Computed values

In experiments on TiRu (Pm-3m), the volume is 14.47 Å³/atom (diffraction).
Task: estimate the DFT (PBEsol) result for B2 TiRu.
Answer: volume per atom 14.1 Å3/atom

Task: estimate the PW91 result for Ga4PAs3 (space group P3m1).
Answer: volume per atom 23.2 Å3/atom

Q: What does PET-OMat-S (machine-learned potential) give for NiHfF6 (space group Fm-3m)?
A: The volume per atom is 16.2 Å3/atom.

Task: estimate the r2SCAN meta-GGA result for ZrWC2 (space group P-6m2) (+2% biaxial strain in the (0001) plane).
Answer: volume per atom 12.1 Å3/atom

Q: What does DFT (PBEsol) give for ordered Ta₀.₅Nb₀.₅As₀.₅P₀.₅ (space group Imm2)?
A: The volume per atom is 16.4 Å3/atom.

Experiment gives CdSe (P63mc) a volume of 28.05 Å³/atom (diffraction).
Task: estimate the DFT (PBEsol) result for hexagonal cadmium selenide.
Answer: volume per atom 28.0 Å3/atom

Task: estimate the PET-OMat-S (machine-learned potential) result for CaLa₄HgSe₈ (space group I-4).
Answer: volume per atom 26.8 Å3/atom

Experiment gives unstrained SiC (8-layer polytype, P63mc) a volume of 10.34 Å³/atom (diffraction).
Q: What does PET-MAD-S 1.6+D3(BJ) (machine-learned potential) give for 8H-silicon carbide (space group P6₃mc) (-1.6% [1-100] uniaxial strain)?
A: The volume per atom is 10.1 Å3/atom.

Task: estimate the PET-OMat-S+D3(BJ) (machine-learned potential) result for ordered InTe₀.₂₅Se₀.₅S₀.₂₅ (space group P3m1).
Answer: volume per atom 30.1 Å3/atom

When Al2Cu (I4/mcm) is measured, the volume is 14.96 Å³/atom (diffraction).
Task: estimate the DFT (PBE) result for Al₂Cu (space group Immm).
Answer: volume per atom 14.7 Å3/atom

Q: What does EAM (force field) give for Fe₃CoPt₄ (space group C2/m) (-0.5% [001] uniaxial strain)?
A: The volume per atom is 12.8 Å3/atom.

Task: estimate the DFT (PBE) result for ScGa₂AlO₆ (space group Cm) (under 2.5 GPa).
Answer: volume per atom 10.6 Å3/atom

Task: estimate the PBE+U result for CaFe₃Mn₄O₁₂ (space group R-3).
Answer: volume per atom 10.5 Å3/atom

Task: estimate the DFT (PBEsol) result for ScTaO4 (space group P21) (+4.5% biaxial strain in the (100) plane).
Answer: volume per atom 11.4 Å3/atom

Task: estimate the SevenNet-l3i5 (machine-learned potential) result for CdZnSSe (space group Pmm2) (-1% biaxial strain in the (010) plane).
Answer: volume per atom 24.6 Å3/atom

Q: What does PBE+D3(BJ) give for AgGaSSe (space group P3m1)?
A: The volume per atom is 23.5 Å3/atom.

Task: estimate the PET-OMat-S (machine-learned potential) result for PtCoNi2Ge2Si2 (space group Pm) (-1% biaxial strain in the (010) plane).
Answer: volume per atom 13.6 Å3/atom

Q: What does Stillinger-Weber (force field) give for CdZnSeTe (space group R3m) (+0.5% uniaxial strain along [1-100])?
A: The volume per atom is 28.1 Å3/atom.

Q: What does rev-vdW-DF2 give for ordered PtSe₁.₅Te₀.₅ (space group P3m1) (-0.8% biaxial strain parallel to (0001))?
A: The volume per atom is 21.8 Å3/atom.

Q: What does GFN1-xTB (tight binding) give for ordered In₀.₅Ga₀.₂₅Al₀.₂₅N (space group P3m1) (P3m1-type order, 10% pairs of dissimilar atoms)?
A: The volume per atom is 14.9 Å3/atom.

Q: What does DFT (PBE) give for ordered In₀.₃₇₅Ga₀.₃₇₅Al₀.₂₅P (space group P3m1)?
A: The volume per atom is 22.9 Å3/atom.

Task: estimate the PET-OMAD-S (machine-learned potential) result for PtZnAl₄ (space group I422).
Answer: volume per atom 15.9 Å3/atom

Q: What does GFN1-xTB (tight binding) give for NbW₃S₆Se₂ (space group P3m1)?
A: The volume per atom is 17.2 Å3/atom.

Measurements on CoSi2 (Fm-3m) find a volume of 12.87 Å³/atom (diffraction).
Q: What does DFT (PBE) give for fluorite-type cobalt disilicide?
A: The volume per atom is 12.8 Å3/atom.